Relaxed structures from a DFT study of interstitial P in ZnS (F-43m)

They can include metastable forms and reference structures, such as a clean host or a free molecule. Learned potentials proposed many of the starting structures, and made any amorphous part.

A periodic cell (PS27Zn27, charge -3), relaxed in r2SCAN with forces of up to 0.22 eV/Å left:
55
Lattice="-8.0852 0 8.0852 0 8.0852 8.0852 -8.0852 8.0852 0" pbc="T T T"
Zn -8.2 5.494 2.739
Zn -10.611 8.099 2.706
S -4.071 4.052 3.938
S -6.747 6.798 4.015
S -9.371 9.469 4.062
Zn -5.389 0.136 5.281
Zn -2.724 2.753 5.307
Zn -5.385 5.394 5.298
Zn -8.027 8.154 5.416
Zn -10.544 5.519 5.526
Zn -5.517 10.586 5.472
S -6.706 4.071 6.707
S -4.065 6.708 6.69
S -12.133 9.528 6.723
S -9.487 12.144 6.699
S -9.286 6.833 6.858
S -6.767 9.354 6.908
Zn -5.353 2.789 8.107
Zn -2.715 5.403 8.082
Zn -10.772 8.2 8.089
Zn -8.169 10.836 8.148
Zn -7.934 5.446 8.186
Zn -5.384 7.955 8.223
S -4.571 11.748 8.361
S -12.21 6.812 9.189
S -9.413 4.03 9.255
S -14.869 9.455 9.316
S -9.411 14.866 9.342
S -3.917 9.147 9.466
S -9.472 9.446 9.505
S -12.108 12.175 9.502
S -7.105 12.224 9.521
S -6.61 6.612 9.641
Zn -5.341 10.93 10.405
Zn -10.931 5.343 10.472
Zn -8.195 2.704 10.637
Zn -13.51 8.058 10.605
Zn -8.051 8.054 10.753
Zn -10.81 10.839 10.909
Zn -13.091 13.201 11.446
S -9.546 6.681 11.96
S -12.22 9.32 12.022
S -6.698 9.506 11.991
S -15.075 11.971 12.076
S -9.369 12.184 12.163
S -11.887 15.119 12.239
Zn -8.181 5.372 13.328
Zn -10.835 8.032 13.342
Zn -8.006 10.802 13.371
P -12.411 12.438 13.551
S -9.465 9.438 14.639
S -14.953 14.936 14.609
Zn -13.257 13.588 15.382
Zn -8.129 8.13 16.043
Zn -10.807 10.679 16.024

A periodic cell (PS27Zn27, charge -1), relaxed in r2SCAN with forces of up to 0.18 eV/Å left:
55
Lattice="-8.0852 0 8.0852 0 8.0852 8.0852 -8.0852 8.0852 0" pbc="T T T"
Zn -0.355 0.362 0.307
Zn -5.355 2.668 2.688
Zn -0.004 2.651 2.657
Zn -2.902 0.07 2.922
S -4.003 4.031 4.013
S -6.702 6.72 3.953
S -9.425 9.434 4.061
Zn -5.354 5.405 5.33
Zn -8.05 8.048 5.334
Zn -10.739 10.814 5.396
Zn -5.43 0.127 5.481
S -6.707 4.054 6.688
S -9.409 6.701 6.683
S -3.985 6.718 6.694
S -6.681 9.376 6.673
S -12.069 9.478 6.742
S -9.373 12.105 6.671
S -7.721 14.567 7.912
Zn -8.056 5.388 8.049
Zn -10.747 8.066 8.045
Zn -8.015 10.774 8.017
Zn -5.348 2.755 8.057
Zn -5.347 8.059 8.051
Zn -2.644 10.717 8.08
Zn -10.637 13.538 8.058
S -9.398 4.009 9.391
S -12.075 6.667 9.357
S -6.693 6.705 9.408
S -9.365 9.401 9.37
S -4.034 9.412 9.423
S -14.769 9.496 9.408
S -6.606 12.015 9.382
S -12.05 12.131 9.373
S -9.75 14.889 9.728
Zn -7.994 13.556 10.521
Zn -10.747 5.38 10.741
Zn -13.448 8.043 10.66
Zn -10.715 10.771 10.716
Zn -13.418 13.432 10.744
Zn -8.044 8.069 10.755
S -12.041 9.342 12.016
S -14.735 11.959 11.985
S -9.346 12.14 12.003
S -9.369 6.673 12.076
S -6.716 9.438 12.097
S -12.22 14.777 12.217
Zn -16.031 13.368 13.303
Zn -10.712 8.036 13.418
Zn -13.394 10.68 13.375
Zn -8.06 10.832 13.395
Zn -10.724 13.426 13.376
P -14.411 14.46 14.463
S -9.418 9.47 14.724
S -11.944 11.924 14.689
Zn -13.247 13.286 16.031

A periodic cell (PS27Zn27, charge +1), relaxed in r2SCAN with forces of up to 0.14 eV/Å left:
55
Lattice="-8.0852 0 8.0852 0 8.0852 8.0852 -8.0852 8.0852 0" pbc="T T T"
Zn -2.775 2.763 0.04
P -7.118 7.416 0.507
Zn -0.022 2.684 2.668
Zn -5.417 2.772 2.71
Zn -2.904 0.094 2.838
S -4.012 4.078 4.037
S -6.752 6.764 4.014
S -9.426 9.428 4.014
Zn -5.283 0.189 5.329
Zn -5.425 5.405 5.345
Zn -2.784 8.088 5.323
Zn -8.087 2.744 5.354
Zn -2.596 2.795 5.356
Zn -8.082 8.097 5.386
Zn -5.401 10.784 5.384
S -6.752 4.052 6.708
S -9.419 6.73 6.707
S -4.089 6.739 6.711
S -6.75 9.45 6.724
S -11.997 9.493 6.699
S -9.391 12.214 6.771
Zn -5.338 2.721 7.936
Zn -2.883 5.28 8.051
Zn -8.08 5.413 8.069
Zn -1.104 7.985 8.077
Zn -10.7 8.11 8.067
Zn -5.419 8.108 8.074
Zn -8.069 10.801 8.087
Zn -13.288 5.321 8.158
S -9.402 4.024 9.41
S -11.971 6.728 9.448
S -6.75 6.752 9.427
S -14.643 9.39 9.361
S -9.41 9.466 9.438
S -4.109 9.476 9.444
S -12.231 12.043 9.445
S -6.732 12.162 9.408
S -9.93 14.649 9.677
Zn -8.101 13.561 10.701
Zn -10.673 5.389 10.82
Zn -5.425 5.402 10.763
Zn -13.349 8.02 10.816
Zn -8.071 8.122 10.775
Zn -10.769 10.808 10.775
S -12.141 9.466 12.1
S -6.742 9.478 12.127
S -14.839 12.105 12.109
S -9.422 12.153 12.099
S -9.384 6.782 12.175
S -12.223 14.801 12.191
Zn -16.122 13.518 13.48
Zn -10.77 13.485 13.454
S -9.625 9.559 14.715
S -12.111 12.111 14.78
S -14.494 14.823 14.75

A periodic cell (PS27Zn27, charge +3), relaxed in r2SCAN with forces of up to 0.12 eV/Å left:
55
Lattice="-8.0852 0 8.0852 0 8.0852 8.0852 -8.0852 8.0852 0" pbc="T T T"
Zn -2.708 2.71 0.03
Zn -2.769 0.044 2.728
Zn -5.385 2.673 2.726
Zn -8.046 5.468 2.661
Zn -2.649 5.332 2.819
Zn -0.187 2.873 2.867
Zn -5.434 8.287 3.187
S -4.081 4.078 4.051
S -6.768 6.755 4.141
S -9.444 9.433 4.059
Zn -8.04 2.805 5.331
Zn -0.183 5.283 5.268
Zn -10.718 5.48 5.328
Zn -5.308 0.13 5.35
Zn -2.674 2.769 5.366
Zn -2.732 8.102 5.42
Zn -5.419 10.816 5.421
Zn -5.388 5.411 5.457
Zn -8.119 8.131 5.471
S -4.05 6.777 6.75
S -12.088 9.518 6.701
S -6.732 9.468 6.743
S -6.751 4.065 6.769
S -9.45 6.761 6.77
S -9.44 12.159 6.777
Zn -5.31 2.785 8.01
Zn -10.725 8.224 7.997
Zn -5.308 13.065 8.024
Zn -2.761 5.412 8.087
Zn -8.06 5.46 8.087
Zn -5.395 8.129 8.094
Zn -0.463 8.2 8.053
Zn -8.1 10.768 8.082
P -14.358 7.202 8.999
S -12.255 6.867 9.31
S -9.452 4.098 9.42
S -6.739 6.782 9.433
S -14.726 9.322 9.354
S -9.447 9.461 9.446
S -4.044 9.465 9.433
S -12.156 12.155 9.45
S -6.747 12.078 9.457
S -9.519 14.836 9.466
Zn -10.721 10.896 10.737
Zn -5.394 5.466 10.755
Zn -8.062 8.144 10.751
S -9.449 6.809 12.121
S -6.753 9.447 12.15
S -14.811 12.173 12.135
S -9.383 12.212 12.084
S -12.024 9.581 12.19
S -12.159 14.846 12.151
S -9.482 9.565 14.719
S -12.012 12.099 14.722
S -14.694 14.944 14.986

A periodic cell (PS27Zn27, charge -2, atomic moments summing to 0.6 μB), relaxed in r2SCAN with forces of up to 0.12 eV/Å left:
55
Lattice="-8.0852 0 8.0852 0 8.0852 8.0852 -8.0852 8.0852 0" pbc="T T T"
Zn -2.48 2.5 0.045
Zn -0.638 0.526 0.612
Zn -2.97 0.088 2.969
S -6.679 6.749 3.924
S -3.99 4.038 3.997
S -9.436 9.425 4.055
Zn -8.034 2.76 5.274
Zn -5.324 5.443 5.306
Zn -8.043 8.06 5.308
Zn -10.741 10.791 5.376
Zn -5.514 0.082 5.523
S -6.657 4.073 6.652
S -9.387 6.7 6.657
S -3.941 6.743 6.671
S -12.065 9.442 6.7
S -6.668 9.377 6.664
S -9.37 12.068 6.655
Zn -5.294 2.753 8.028
Zn -8.02 5.396 8.02
Zn -10.734 8.058 8.022
Zn -5.321 8.059 8.039
Zn -8.012 10.76 8.01
Zn -10.556 13.582 8.019
S -7.983 14.691 8.013
S -12.056 6.662 9.342
S -14.641 9.463 9.33
S -12.031 12.129 9.343
S -9.365 4.077 9.374
S -6.657 6.697 9.392
S -9.361 9.39 9.365
S -4.063 9.415 9.438
S -6.629 12.043 9.364
S -9.939 14.703 9.923
Zn -7.992 13.607 10.486
Zn -8.108 2.541 10.596
Zn -13.395 8.075 10.643
Zn -10.721 5.394 10.722
Zn -8.02 8.058 10.736
Zn -10.705 10.792 10.711
Zn -13.398 13.399 10.749
Zn -5.365 10.78 10.753
S -12.023 9.364 12.019
S -14.759 11.92 11.957
S -9.333 12.145 12.011
S -9.336 6.657 12.057
S -6.693 9.436 12.073
S -12.286 14.759 12.297
Zn -16.008 13.325 13.306
Zn -10.656 8.063 13.38
Zn -13.367 10.715 13.384
Zn -10.738 13.389 13.397
S -9.324 9.448 14.607
P -14.601 14.523 14.63
S -11.921 11.9 14.772
Zn -13.276 13.297 16.012

A periodic cell (PS27Zn27, atomic moments summing to 0.6 μB), relaxed in r2SCAN with forces of up to 0.15 eV/Å left:
55
Lattice="-8.0852 0 8.0852 0 8.0852 8.0852 -8.0852 8.0852 0" pbc="T T T"
Zn -0.227 0.326 0.293
Zn -5.35 2.664 2.708
Zn -2.788 0.048 2.754
S -4.002 4.034 4.016
S -6.714 6.717 3.997
S -9.421 9.421 4.02
Zn -5.253 0.178 5.347
Zn -5.352 5.393 5.347
Zn -8.064 8.071 5.348
Zn -8.053 2.706 5.371
Zn -10.719 10.81 5.365
S -6.706 4.046 6.702
S -9.415 6.713 6.692
S -3.998 6.71 6.713
S -6.708 9.396 6.699
S -12.038 9.49 6.739
S -9.365 12.108 6.673
S -7.474 14.541 7.752
Zn -5.338 2.751 8.047
Zn -8.065 5.388 8.048
Zn -10.737 8.075 8.047
Zn -8.044 10.768 8.046
Zn -10.692 13.486 8.049
Zn -5.365 8.061 8.052
Zn -5.307 13.359 8.114
S -9.424 4.026 9.38
S -12.094 6.713 9.379
S -6.707 6.707 9.403
S -9.383 9.4 9.397
S -4.044 9.428 9.397
S -14.728 9.493 9.433
S -12.041 12.11 9.386
S -6.694 12.023 9.473
S -9.582 14.838 9.592
Zn -8.114 2.65 10.703
Zn -10.76 5.385 10.74
Zn -13.446 8.055 10.738
Zn -10.735 10.746 10.743
Zn -13.424 13.434 10.711
Zn -8.074 13.458 10.743
Zn -8.045 8.063 10.754
S -14.735 11.94 11.938
S -9.38 6.683 12.084
S -12.053 9.358 12.084
S -6.724 9.432 12.109
S -9.409 12.096 12.105
S -12.122 14.79 12.086
Zn -16.096 13.275 13.227
Zn -13.438 10.701 13.403
Zn -10.767 13.462 13.427
Zn -10.719 8.025 13.451
P -14.37 14.501 14.191
S -9.435 9.449 14.789
S -12.095 12.052 14.759
Zn -10.783 10.776 16.142

A periodic cell (PS27Zn27, charge +2, atomic moments summing to 0.6 μB), relaxed in r2SCAN with forces of up to 0.14 eV/Å left:
55
Lattice="-8.0852 0 8.0852 0 8.0852 8.0852 -8.0852 8.0852 0" pbc="T T T"
Zn -2.757 2.769 0.011
P -7.041 7.44 0.552
Zn -0.079 2.74 2.74
Zn -5.388 2.765 2.693
Zn -8.086 5.389 2.7
Zn -2.903 0.086 2.83
S -4.009 4.074 4.029
S -6.745 6.757 4.009
S -9.431 9.412 4.017
Zn -5.275 0.208 5.303
Zn -8.044 2.753 5.342
Zn -2.611 2.778 5.348
Zn -5.401 5.404 5.345
Zn -2.78 8.072 5.312
Zn -10.769 5.423 5.376
Zn -0.026 5.391 5.371
Zn -8.077 8.094 5.389
Zn -5.423 10.78 5.391
S -6.744 4.064 6.707
S -9.419 6.739 6.71
S -4.075 6.747 6.716
S -6.754 9.444 6.728
S -12.001 9.484 6.697
S -9.409 12.189 6.771
Zn -5.307 2.753 7.909
Zn -2.884 5.275 8.042
Zn -8.075 5.428 8.063
Zn -1.178 8.016 8.149
Zn -10.705 8.11 8.066
Zn -5.419 8.109 8.072
Zn -8.075 10.791 8.084
Zn -13.292 5.3 8.158
S -14.667 9.396 9.315
S -9.396 4.025 9.395
S -12 6.732 9.446
S -6.749 6.757 9.421
S -9.414 9.46 9.431
S -4.077 9.471 9.417
S -6.734 12.164 9.41
S -12.224 12.054 9.452
S -9.856 14.629 9.672
Zn -10.685 5.379 10.806
Zn -5.432 5.413 10.753
Zn -13.337 8.024 10.849
Zn -8.071 8.124 10.76
Zn -10.771 10.792 10.756
S -12.142 9.475 12.11
S -6.736 9.483 12.103
S -14.838 12.126 12.122
S -9.446 12.127 12.122
S -9.391 6.779 12.151
S -12.223 14.8 12.183
S -9.569 9.521 14.717
S -12.123 12.124 14.769
S -14.566 14.894 14.788

A periodic cell (PS27Zn27, charge +2, atomic moments summing to 0.6 μB), relaxed in r2SCAN with forces of up to 0.10 eV/Å left:
55
Lattice="-8.0852 0 8.0852 0 8.0852 8.0852 -8.0852 8.0852 0" pbc="T T T"
Zn -2.736 2.736 0.071
Zn -5.398 5.389 0.08
Zn -5.401 2.698 2.71
Zn -8.044 5.385 2.692
Zn -2.714 5.428 2.746
Zn -0.15 2.837 2.856
S -6.732 6.787 4.001
S -9.442 9.37 4.024
S -4.049 4.036 4.053
Zn -2.685 2.676 5.338
Zn -5.383 5.44 5.331
Zn -8.085 8.077 5.4
Zn -2.68 8.101 5.489
Zn -5.403 10.792 5.508
Zn -0.141 5.484 5.578
S -12.062 9.233 6.562
S -6.763 4.092 6.66
S -9.429 6.692 6.707
S -4.086 6.759 6.757
S -6.756 9.395 6.762
S -9.478 12.085 6.775
Zn -5.371 2.586 7.55
Zn -0.251 7.906 7.871
Zn -2.625 5.557 8.003
Zn -8.119 5.379 8.089
Zn -10.754 8.025 8.078
Zn -5.412 8.102 8.127
Zn -8.084 10.757 8.096
S -11.656 11.688 8.883
S -6.778 6.714 9.425
S -9.36 9.305 9.416
S -4.069 9.431 9.448
S -6.755 12.101 9.444
S -9.456 4.079 9.468
S -12.131 6.763 9.462
S -9.427 14.849 9.481
S -14.421 9.955 9.687
P -13.162 11.582 10.271
Zn -8.082 8.04 10.82
Zn -2.772 8.096 10.785
Zn -13.346 8.095 10.891
Zn -10.565 10.586 10.867
Zn -5.815 5.57 11.101
S -6.755 9.416 12.124
S -9.441 12.141 12.097
S -12.154 14.723 12.082
S -9.462 6.764 12.199
S -12.067 9.456 12.252
S -15.036 12.14 12.441
Zn -5.429 8.011 13.372
Zn -8.089 10.8 13.423
Zn -10.805 13.445 13.491
S -9.425 9.523 14.869
S -12.14 12.152 14.878
S -14.803 14.86 14.896

A periodic cell (PS27Zn27, charge +2, atomic moments summing to 0.6 μB), relaxed in r2SCAN with forces of up to 0.20 eV/Å left:
55
Lattice="-8.0852 0 8.0852 0 8.0852 8.0852 -8.0852 8.0852 0" pbc="T T T"
Zn -8.071 8.089 0.033
Zn -5.422 5.396 0.052
Zn -5.421 8.06 2.718
Zn -8.067 10.731 2.729
Zn -5.427 2.726 2.77
Zn -8.08 5.381 2.756
Zn -2.731 5.404 2.75
Zn -10.715 8.026 2.782
S -4.034 4.015 4.086
S -6.743 6.727 4.105
S -9.444 9.437 4.089
Zn -8.243 7.984 5.336
Zn -8.085 2.74 5.409
Zn -5.402 5.364 5.407
Zn -13.508 8.088 5.438
Zn -10.802 10.774 5.447
Zn -8.043 13.473 5.446
S -3.663 6.56 6.535
S -9.351 12.043 6.745
S -6.755 4.044 6.783
S -9.573 6.696 6.757
S -12.169 9.434 6.767
S -6.854 9.335 6.938
P -6.534 7.335 7.593
Zn -4.334 8.125 7.929
Zn -8.312 5.225 8.031
Zn -10.728 2.744 8.099
Zn -10.881 8.086 8.121
Zn -13.507 10.765 8.114
Zn -10.616 13.37 8.137
Zn -8.16 10.811 8.259
S -12.143 12.15 9.414
S -9.464 3.996 9.538
S -12.154 6.711 9.483
S -7.014 6.754 9.545
S -14.819 9.414 9.471
S -9.54 9.438 9.472
S -6.739 12.115 9.491
S -9.398 14.803 9.478
S -3.919 9.493 9.56
Zn -10.838 10.822 10.815
Zn -13.439 13.418 10.823
Zn -8.219 8.264 10.909
S -9.352 6.683 12.116
S -12.184 14.822 12.132
S -12.12 9.379 12.15
S -6.746 9.449 12.179
S -14.812 12.085 12.162
S -9.467 12.13 12.156
Zn -10.579 8.144 13.373
Zn -13.352 10.825 13.404
Zn -10.874 13.44 13.462
S -9.397 9.454 14.859
S -12.17 12.091 14.88
S -14.82 14.813 14.866

A periodic cell (PS27Zn27, charge +2, atomic moments summing to 0.6 μB), relaxed in r2SCAN:
55
Lattice="-8.0852 0 8.0852 0 8.0852 8.0852 -8.0852 8.0852 0" pbc="T T T"
Zn -5.406 2.686 2.729
Zn -2.679 5.388 2.724
S -6.806 6.731 3.857
P -7.335 8.765 4.047
S -4.059 4.06 4.058
S -9.442 9.209 4.143
Zn -5.379 5.42 5.436
Zn -5.404 10.767 5.397
Zn -2.783 2.827 5.522
Zn -8.325 8.323 6.225
S -6.782 4.085 6.681
S -4.083 6.787 6.732
S -12.122 9.404 6.695
S -9.411 12.142 6.762
S -9.533 6.617 6.855
S -6.664 9.562 7.043
Zn -5.354 2.771 7.948
Zn -2.746 5.405 8.041
Zn -5.428 13.451 8.036
Zn -8.078 5.345 8.146
Zn -10.84 8.091 8.131
Zn -2.713 10.748 8.057
Zn -5.338 8.05 8.23
Zn -8.146 10.893 8.262
S -14.767 9.437 9.237
S -9.462 14.839 9.347
S -9.474 3.997 9.44
S -12.109 6.646 9.39
S -12.153 12.133 9.396
S -6.76 6.708 9.464
S -9.478 9.421 9.457
S -4.001 9.447 9.503
S -6.719 12.176 9.505
Zn -7.887 2.843 10.54
Zn -13.314 8.143 10.548
Zn -8.246 13.432 10.672
Zn -10.84 16.048 10.73
Zn -8.107 8.084 10.787
Zn -10.83 10.799 10.769
Zn -13.482 13.458 10.781
S -9.452 6.735 12.13
S -12.162 9.412 12.102
S -6.769 9.433 12.119
S -14.84 12.105 12.138
S -9.476 12.128 12.109
S -12.167 14.796 12.131
Zn -5.434 8.089 13.44
Zn -8.117 10.79 13.438
Zn -10.845 13.441 13.438
Zn -8.104 5.412 13.455
Zn -10.793 8.096 13.45
S -9.459 9.441 14.779
S -12.144 12.093 14.817
S -14.826 14.803 14.791
Zn -8.11 8.083 16.062

A periodic cell (PS27Zn27, charge +2, atomic moments summing to 0.5 μB), relaxed in r2SCAN:
55
Lattice="-8.0852 0 8.0852 0 8.0852 8.0852 -8.0852 8.0852 0" pbc="T T T"
Zn -2.454 2.522 0.206
Zn -5.449 5.298 0.563
Zn -2.54 0.083 2.506
Zn -2.7 5.397 2.744
Zn -5.362 2.598 2.794
Zn -5.401 8.128 2.756
S -4.033 4.006 4.04
S -6.735 6.715 4.028
S -9.396 9.454 3.974
Zn -4.956 0.165 5.056
Zn -10.625 5.503 5.236
Zn -0.24 5.189 5.304
Zn -8.065 8.108 5.337
Zn -10.785 10.727 5.344
Zn -5.512 10.78 5.287
Zn -8.016 2.69 5.397
Zn -5.378 5.386 5.37
Zn -2.743 8.068 5.395
S -6.71 4.034 6.72
S -4.035 6.704 6.734
S -9.404 6.757 6.701
S -12.089 9.402 6.737
S -6.731 9.442 6.705
S -9.508 11.985 6.757
S -7.202 14.36 7.257
Zn -5.368 2.702 8.04
Zn -8.049 5.413 8.019
Zn -5.389 8.076 8.018
Zn -10.751 8.062 8.067
Zn -8.117 10.693 8.086
Zn -10.794 13.432 8.066
Zn -8.144 0.147 8.17
S -9.436 4.119 9.402
S -6.724 6.742 9.383
S -14.778 9.449 9.419
S -4.054 9.458 9.366
S -12.112 12.076 9.414
S -9.389 14.766 9.378
S -12.106 6.78 9.509
S -9.44 9.365 9.463
S -6.818 11.909 9.608
Zn -8.082 2.715 10.703
Zn -5.367 5.395 10.671
Zn -8.059 8.042 10.766
Zn -10.776 10.758 10.768
Zn -8.109 13.446 10.824
S -11.894 14.818 11.817
S -14.873 12.166 12.033
S -9.415 12.051 12.145
S -9.434 6.744 12.153
S -6.715 9.314 12.188
S -12.133 9.471 12.169
P -13.701 14.259 14.045
S -12.488 12.592 14.607
S -9.439 9.44 14.783

A periodic cell (PS64Zn64, charge -1), relaxed in r2SCAN:
129
Lattice="-10.7802 0 10.7802 0 10.7802 10.7802 -10.7802 10.7802 0" pbc="T T T"
Zn -2.75 2.721 0.039
Zn -5.314 5.286 0.03
Zn -0.402 0.395 0.364
Zn -5.434 2.707 2.748
Zn -2.71 5.396 2.713
Zn -5.398 8.087 2.693
Zn -0.041 2.741 2.756
Zn -2.939 0.114 2.951
S -6.738 6.731 4.046
S -9.449 9.437 4.003
S -4.056 4.05 4.07
S -12.168 12.176 4.109
Zn -0.025 5.317 5.342
Zn -8.103 2.72 5.425
Zn -5.391 5.416 5.409
Zn -8.102 8.101 5.358
Zn -2.689 8.09 5.4
Zn -10.788 10.772 5.37
Zn -16.25 10.792 5.485
Zn -13.511 13.5 5.457
S -9.441 6.752 6.722
S -12.133 9.431 6.73
S -6.734 9.423 6.724
S -9.429 12.107 6.722
S -6.74 4.066 6.756
S -4.035 6.741 6.753
S -14.852 12.138 6.784
S -12.136 14.817 6.762
Zn -8.11 0.075 8.147
Zn -10.782 2.738 8.083
Zn -5.399 2.732 8.125
Zn -8.088 5.431 8.082
Zn -10.786 8.091 8.079
Zn -5.377 8.1 8.094
Zn -2.659 10.744 8.092
Zn -13.481 10.774 8.089
Zn -8.079 10.772 8.074
Zn -10.768 13.462 8.077
Zn -13.467 16.179 8.115
S -9.438 4.08 9.431
S -12.133 6.737 9.429
S -6.729 6.75 9.443
S -14.833 9.419 9.425
S -9.431 9.43 9.43
S -4.026 9.437 9.445
S -12.124 12.119 9.43
S -6.728 12.109 9.425
S -9.412 14.799 9.413
S -12.113 17.499 9.408
S -17.514 12.177 9.47
S -14.819 14.833 9.452
S -10.432 19.998 10.62
Zn -8.098 2.748 10.791
Zn -10.793 5.401 10.79
Zn -13.484 8.084 10.778
Zn -8.084 8.091 10.786
Zn -16.187 10.769 10.778
Zn -10.779 10.779 10.781
Zn -5.381 10.78 10.791
Zn -13.467 13.478 10.783
Zn -8.079 13.463 10.771
Zn -16.147 16.197 10.804
Zn -10.746 16.181 10.761
Zn -13.372 18.939 10.793
S -12.148 4.055 12.143
S -14.82 6.726 12.133
S -9.433 6.739 12.135
S -17.517 9.39 12.101
S -12.124 9.422 12.126
S -6.736 9.433 12.136
S -14.815 12.114 12.117
S -9.426 12.118 12.129
S -17.502 14.839 12.133
S -12.111 14.82 12.115
S -6.737 14.791 12.14
S -9.346 17.431 12.125
S -14.79 17.535 12.116
S -4.103 12.165 12.172
S -20.223 12.25 12.196
S -12.485 20.311 12.453
Zn -10.74 18.967 13.265
Zn -18.897 10.751 13.403
Zn -10.778 8.086 13.487
Zn -13.47 10.78 13.474
Zn -8.087 10.777 13.491
Zn -16.161 13.467 13.464
Zn -10.78 13.476 13.47
Zn -8.079 16.125 13.499
Zn -18.857 16.174 13.479
Zn -13.451 16.186 13.468
Zn -16.152 18.857 13.465
S -12.131 6.729 14.824
S -14.81 9.416 14.813
S -9.427 9.423 14.839
S -17.511 12.085 14.774
S -12.11 12.112 14.821
S -20.189 14.801 14.815
S -14.798 14.808 14.798
S -9.442 14.806 14.842
S -17.493 17.502 14.808
S -12.084 17.554 14.759
S -6.771 12.131 14.864
S -14.95 20.192 14.955
Zn -16.163 10.771 16.149
Zn -18.847 13.427 16.134
Zn -16.148 16.148 16.148
Zn -10.8 16.205 16.131
Zn -13.446 18.845 16.133
Zn -10.773 10.773 16.2
Zn -13.464 13.466 16.158
Zn -18.846 18.842 16.169
S -20.154 17.345 17.38
S -12.1 9.393 17.526
S -14.79 12.088 17.499
S -9.446 12.155 17.532
S -17.476 14.751 17.467
S -12.123 14.835 17.491
S -14.795 17.499 17.482
S -17.545 20.186 17.549
Zn -21.456 18.727 18.722
Zn -16.146 13.432 18.84
Zn -18.821 16.102 18.819
Zn -13.47 16.169 18.848
Zn -16.158 18.836 18.837
P -19.822 19.822 19.872
S -17.341 17.311 20.142
S -12.207 12.232 20.192
S -14.796 14.783 20.176
Zn -18.665 18.669 21.469

A periodic cell (PS64Zn64, charge +1), relaxed in r2SCAN:
129
Lattice="-10.7802 0 10.7802 0 10.7802 10.7802 -10.7802 10.7802 0" pbc="T T T"
Zn -5.389 5.38 0.033
Zn -7.896 7.971 0.087
P -9.792 10.151 0.534
Zn -5.443 2.73 2.732
Zn -0.045 2.657 2.672
Zn -8.099 5.4 2.716
Zn -2.668 5.383 2.715
Zn -5.298 8.045 2.746
Zn -7.929 10.707 2.783
S -4.035 4.045 4.05
S -6.728 6.738 4.048
S -9.436 9.442 4.032
S -12.145 12.1 4.023
Zn -5.444 0.02 5.437
Zn -8.101 2.733 5.392
Zn -5.379 5.402 5.399
Zn -8.102 8.078 5.381
Zn -10.784 10.772 5.393
Zn -5.393 10.755 5.389
Zn -13.46 13.489 5.393
Zn -8.098 13.464 5.397
Zn -10.772 16.159 5.387
S -6.734 4.054 6.74
S -9.453 6.741 6.727
S -4.033 6.745 6.75
S -12.13 9.425 6.729
S -6.763 9.427 6.723
S -14.802 12.125 6.724
S -9.446 12.119 6.735
S -12.116 14.828 6.747
Zn -7.952 0.14 7.994
Zn -5.318 2.744 8.046
Zn -2.824 10.757 8.008
Zn -10.788 2.707 8.079
Zn -8.106 5.404 8.06
Zn -16.151 8.076 8.082
Zn -10.788 8.086 8.086
Zn -5.444 8.064 8.06
Zn -13.464 10.778 8.081
Zn -8.099 10.776 8.084
Zn -10.781 13.469 8.091
Zn -5.431 13.478 8.079
Zn -13.443 16.201 8.091
Zn -8.099 16.16 8.094
S -9.444 4.036 9.415
S -12.127 6.723 9.431
S -6.766 6.721 9.429
S -14.802 9.418 9.422
S -9.442 9.428 9.433
S -4.111 9.417 9.419
S -12.129 12.125 9.435
S -6.762 12.127 9.432
S -17.408 12.153 9.405
S -14.79 14.849 9.43
S -9.444 14.823 9.439
S -12.115 17.565 9.469
Zn -7.982 2.754 10.655
Zn -2.899 7.945 10.749
Zn -5.446 5.34 10.757
Zn -10.783 5.388 10.776
Zn -13.463 8.079 10.78
Zn -8.1 8.082 10.778
Zn -1.097 10.706 10.807
Zn -16.102 10.777 10.784
Zn -10.782 10.781 10.782
Zn -5.44 10.778 10.788
Zn -13.462 13.485 10.782
Zn -8.099 13.476 10.787
Zn -2.83 13.56 10.815
Zn -10.775 16.169 10.791
S -12.13 4.014 12.113
S -14.785 6.709 12.134
S -9.444 6.725 12.126
S -12.126 9.429 12.13
S -6.762 9.421 12.14
S -19.971 12.109 12.089
S -14.795 12.135 12.138
S -9.44 12.126 12.135
S -4.12 12.151 12.149
S -17.542 14.8 12.141
S -12.127 14.833 12.133
S -6.766 14.835 12.141
S -9.428 17.525 12.122
S -17.383 9.399 12.161
S -14.935 17.42 12.154
S -12.618 20.016 12.357
Zn -10.792 18.923 13.42
Zn -8.112 5.378 13.477
Zn -10.779 8.087 13.472
Zn -5.436 8.064 13.49
Zn -13.459 10.781 13.485
Zn -8.099 10.782 13.484
Zn -16.156 13.475 13.473
Zn -10.785 13.477 13.476
Zn -13.479 16.172 13.484
Zn -2.922 10.83 13.631
S -12.108 6.736 14.835
S -9.443 9.429 14.834
S -12.124 12.13 14.836
S -6.77 12.137 14.845
S -20.238 14.766 14.793
S -14.826 14.822 14.826
S -9.453 14.833 14.827
S -17.56 17.494 14.838
S -12.126 17.531 14.806
S -14.775 9.426 14.861
S -17.48 12.145 14.856
S -14.938 20.175 14.918
Zn -13.434 8.081 16.204
Zn -8.106 8.081 16.177
Zn -10.778 10.788 16.172
Zn -13.482 13.48 16.166
Zn -16.182 16.164 16.17
Zn -10.808 16.184 16.161
Zn -13.476 18.854 16.17
S -14.876 12.146 17.483
S -9.443 12.146 17.528
S -17.547 14.824 17.511
S -12.137 14.819 17.517
S -20.23 17.529 17.549
S -14.826 17.501 17.509
S -17.531 20.189 17.535
S -12.109 9.459 17.564
Zn -13.48 16.173 18.861
Zn -21.551 18.898 18.896
S -12.376 12.246 20.107
S -14.876 14.852 20.189
S -17.47 17.465 20.192
S -19.892 20.206 20.167
